{"formula": "Pb₅Ge₃O₁₁", "sg": "P3, #143", "observed": "bulk modulus = 39.44 GPa (trigonal, single crystal, 298 K, Hill average of single-crystal constants, adiabatic, resonance)", "xc": "vdW-DF2", "bulk modulus B0 [GPa]": 36}
{"formula": "zinc-blende ZnS", "observed": "formation enthalpy = -206 kJ/mol (zincblende, 298.15 K)", "xc": "HSE", "formation energy from the elements [eV atom⁻¹]": -0.97}
{"formula": "Sn₃HgCs₂S₈", "sg": "P2₁2₁2₁, #19", "observed": "a = 7.667, b = 12.341, c = 17.901 Å (293 K, diffraction, on the paper's own axes)", "xc": "BLYP", "remark": "it relaxed far from the starting structure", "a [Å]": 8.111, "lattice parameter b [Å]": 14.452, "unit cell dimension c [Å]": 18.947}
{"formula": "Al₄W", "sg": "Cm, #8", "xc": "optB88-vdW", "formation energy from the elements [eV atom⁻¹]": -0.17}
{"formula": "Cu₂SrO₂", "sg": "I4₁/amd, #141", "xc": "GGA-PBE", "formation energy from the elements [eV atom⁻¹]": -1.37}
{"formula": "matlockite-type BaClF", "sg": "P4/nmm, #129", "observed": "volume = 23.25 Å³/atom (diffraction)", "xc": "RPBE", "mean atomic volume [Å^3/atom]": 25.5}
{"formula": "α-Li₃N", "case": "geometry optimized with r2SCAN", "observed": "band gap = 2.2 eV (300 K)", "xc": "LAK", "theoretical Eg [eV]": 1.72}
{"formula": "Bi₄CsTe₆", "sg": "C2/m, #12", "observed": "a = 51.92, b = 4.402, c = 14.512 Å (single crystal, 293 K, single-crystal X-ray diffraction, on the paper's own axes)", "xc": "HSE", "a [Å]": 52.313, "lattice parameter b [Å]": 4.409, "unit cell dimension c [Å]": 14.696, "unit-cell angle β [deg]": 100.27}
{"formula": "altaite (PbTe)", "observed": "C44 = 13.43 GPa (single crystal, 303.2 K)", "xc": "DFT-LDA", "elastic stiffness constant C33 [GPa]": 138, "elastic stiffness constant C44 [GPa]": 15.8, "elastic stiffness constant C66 [GPa]": 15.8}
{"formula": "NaCl-type BaSe", "observed": "smallest direct gap = 3.66 eV (NaCl type, single crystal, 2 K, direct gap at X point)", "xc": "r²SCAN", "theoretical smallest valence-to-conduction band separation at the same k-point [eV]": 2.59}
{"formula": "BN", "sg": "F-43m", "observed": "highest zone-centre phonon = 1054 cm⁻¹", "xc": "AM05", "remark": "without LO-TO splitting", "ω_max(Γ) [cm^-1]": 1049}
{"formula": "TaGa₃Sr₃Si₂O₁₄", "sg": "P321, #150", "observed": "volume = 13.15 Å³/atom (diffraction)", "xc": "r²SCAN0", "mean atomic volume [Å^3/atom]": 13.0}
{"formula": "α-TeO₂", "case": "geometry optimized with r2SCAN", "observed": "optical gap = 3.75 eV (α)", "xc": "r²SCANh", "theoretical Eg [eV]": 4.11}
{"formula": "chalcopyrite SnCdAs₂", "xc": "revPBE", "elastic stiffness constant C33 [GPa]": 61.9, "elastic stiffness constant C44 [GPa]": 30.0, "elastic stiffness constant C66 [GPa]": 29.1}
{"formula": "NaCl-type KBr", "observed": "formation enthalpy = -93.7 kcal/mol (NaCl type, 298 K)", "xc": "HSEsol", "formation energy from the elements [eV atom⁻¹]": -1.89}
{"formula": "lorandite (TlAsS₂)", "xc": "HSE06+D3", "formation energy from the elements [eV atom⁻¹]": -0.29}
{"formula": "CrB-type NiPr", "observed": "volume = 22.06 Å³/atom (diffraction)", "xc": "r²SCAN+D3", "mean atomic volume [Å^3/atom]": 21.8}
{"formula": "PrB₆", "sg": "Pm3̄m, #221", "observed": "a = 4.131 Å (CaB6 type)", "xc": "vdW-DF2", "a [Å]": 4.180}
{"formula": "O'3-NiNaO₂", "sg": "C2/m, #12", "xc": "GGA-PBE", "remark": "in its own antiferromagnetic order", "magnetic moment per atom [μB/atom]": 0.00}
{"formula": "antifluorite Na₂S", "sg": "Fm3̄m, #225", "observed": "a = 6.539 Å (antifluorite)", "xc": "optB88-vdW", "a [Å]": 6.515}
{"formula": "anduoite (RuAs₂)", "xc": "HSE", "formation energy from the elements [eV atom⁻¹]": -0.58}
{"formula": "Bi₄GeTe₇", "sg": "P3̄m1, #164", "observed": "a = 4.353, c = 23.939 Å (300 K, powder XRD)", "xc": "r²SCAN+D4", "a [Å]": 4.367, "unit cell dimension c [Å]": 24.613}
{"formula": "CuInTe2", "sg": "I-42d", "observed": "a = 6.179, c = 12.36 Å", "xc": "r²SCAN", "a [Å]": 6.232, "unit cell dimension c [Å]": 12.488}
{"formula": "GaPd", "sg": "P2₁3, #198", "xc": "r²SCAN", "cohesive energy [eV atom⁻¹]": 4.12}
{"formula": "Mn₃B₄", "sg": "Immm, #71", "observed": "formation enthalpy = -236.4 kJ/mol (orthorhombic, 298 K)", "xc": "B3LYP", "formation energy from the elements [eV atom⁻¹]": -0.12}
{"formula": "Fe₂BP₃O₁₂", "sg": "P6₃/m, #176", "observed": "volume = 11.52 Å³/atom (293 K, diffraction)", "xc": "PBE0", "mean atomic volume [Å^3/atom]": 11.7}
{"formula": "HgBaSe₂", "sg": "Pmc2₁, #26", "observed": "a = 4.358, b = 14.881, c = 7.59 Å (153 K, diffraction, on the paper's own axes)", "xc": "BEEF-vdW", "a [Å]": 4.471, "lattice parameter b [Å]": 15.282, "unit cell dimension c [Å]": 7.795}
{"formula": "CdSmCsSe₃", "sg": "Cmcm, #63", "observed": "band gap = 2.47 eV (single crystal, (010) face)", "xc": "r²SCAN+D3", "remark": "4f levels left out", "theoretical Eg [eV]": 2.61}
{"formula": "chalcopyrite AlAgTe₂", "observed": "a = 6.309, c = 11.85 Å (chalcopyrite, 298 K)", "xc": "r²SCAN-L", "a [Å]": 6.409, "unit cell dimension c [Å]": 12.031}
{"formula": "SnCs₂P₂Se₆", "sg": "P2₁/c, #14", "xc": "r²SCAN", "formation energy from the elements [eV atom⁻¹]": -0.72}
{"formula": "β-FeB", "observed": "Young's modulus = 343 GPa (298 K), Poisson's ratio = 0.15", "xc": "vdW-DF-cx", "isotropic modulus of rigidity [GPa]": 140, "polycrystalline Young's modulus E [GPa]": 364, "Poisson's ratio (polycrystalline average)": 0.300, "elastic stiffness constant C11 [GPa]": 384, "elastic stiffness constant C12 [GPa]": 273, "elastic stiffness constant C13 [GPa]": 197}
{"formula": "spinel Cr₂HgS₄", "xc": "revPBE+D3", "remark": "D3 may have made this false; the same as without the splitting, since it is a metal in revPBE+D3", "highest zone-centre mode frequency (LO/TO splitting included) [cm^-1]": 386}